Computed values

Crystal  Symmetry  Case  Theory  Bulk modulus [GPa]  expt.
K  Im-3m  -  DFT-LDA  5  bulk modulus = 3.2 GPa (300 K)
LaSc3P4  Pm-3m  -  DFT-LDA  94  -
HfIr3  Pm-3m  -  DFT-LDA  326  bulk modulus = 279 GPa (powder, high-pressure X-ray diffraction)
ScAl2N3  I-4m2, tetragonal  -1% uniaxial strain along [110]  GGA-PBEsol  181  -
NiSn2  P-3m1, trigonal  -  GGA-PBEsol  78  -
GaInN2  P-4m2  -  GGA-PBEsol  158  -
CsInSe2  I4/mcm, tetragonal  -  PET-OMAD-S (machine-learned potential)  19  -
PdAsSe  P2_13, cubic  -  GGA-PBEsol  115  -
RuZr3N4  I4/mmm, tetragonal  -  r²SCAN  266  -
wurtzite cadmium sulphide  P6_3mc, hexagonal  -  GGA-PBEsol  61  bulk modulus = 60.7 GPa (greenockite, single crystal, 298 K, adiabatic, constant electric field)
alpha-aluminium fluoride  -  -  GGA-PBEsol  41  bulk modulus = 53.06 GPa (powder, 295 K, diamond-anvil X-ray diffraction)
WVN2  P-6m2, hexagonal  -  r²SCAN  369  -
delta′-LiAl3  Pm-3m, cubic  -  PET-OMat-S (machine-learned potential)  57  -
Ta3NbP4  C2  -  GGA-PBEsol  216  -
LaZn  Pm-3m, cubic  on the lattice of YZn  GGA-PBE  83  -
α-magnesium  -  at 0.5 GPa  PET-OMAD-S (machine-learned potential)  37  Mg (P63/mmc) at ambient pressure: bulk modulus = 35.4 GPa (isothermal)
antiperovskite La3InN  Pm-3m, cubic  -  MACE-MPA-0 (machine-learned potential)  63  -
hcp thallium  -  -  GGA-PBEsol  36  bulk modulus = 35.9 GPa (298 K, isothermal)
ordered Ge0.75Si0.25  P-4m2, tetragonal  -  GGA-PBEsol  75  -
Na2Zn  I4/mcm  -  SevenNet-0 (machine-learned potential)  20  -
HfNbCN  P3m1, trigonal  -  SevenNet-l3i5 (machine-learned potential)  295  -
BaAlGeH  P3m1  at 2 GPa  GGA-PBEsol  59  -
wurtzite cadmium telluride  P6_3mc, hexagonal  -  GGA-PBEsol  42  CdTe (F-43m): bulk modulus = 43.7 GPa
ordered Sc0.5In0.5N  P-4m2, tetragonal  -  GGA-PBEsol  141  -
MoVC2  R3m, rhombohedral  -  GGA-PBEsol  234  -
zinc-blende ZnS  F-43m  +4.5% shear strain between [001] and [110]  GGA-PBEsol  80  unstrained ZnS (β, F-43m): bulk modulus = 76.6 GPa
2H-AgInO2  P63/mmc  -  GGA-PBEsol  124  -
zincblende boron phosphide  F-43m, cubic  at 20 GPa  GGA-PBEsol  240  BP (F-43m) at ambient pressure: bulk modulus = 173 GPa
AlB2P3  I-4m2, tetragonal  -  GGA-PBEsol  132  -
rocksalt cesium fluoride  Fm-3m, cubic  at 3 GPa  PET-OMAD-S (machine-learned potential)  40  CsF (Fm-3m) at ambient pressure: bulk modulus = 25 GPa (295 K, average of room-temperature measurements in Landolt-Börnstein)
MoW2  I4/mmm, tetragonal  -  GGA-PBEsol  312  -
Ba2PI  R-3m, rhombohedral  -  GGA-PBEsol  29  -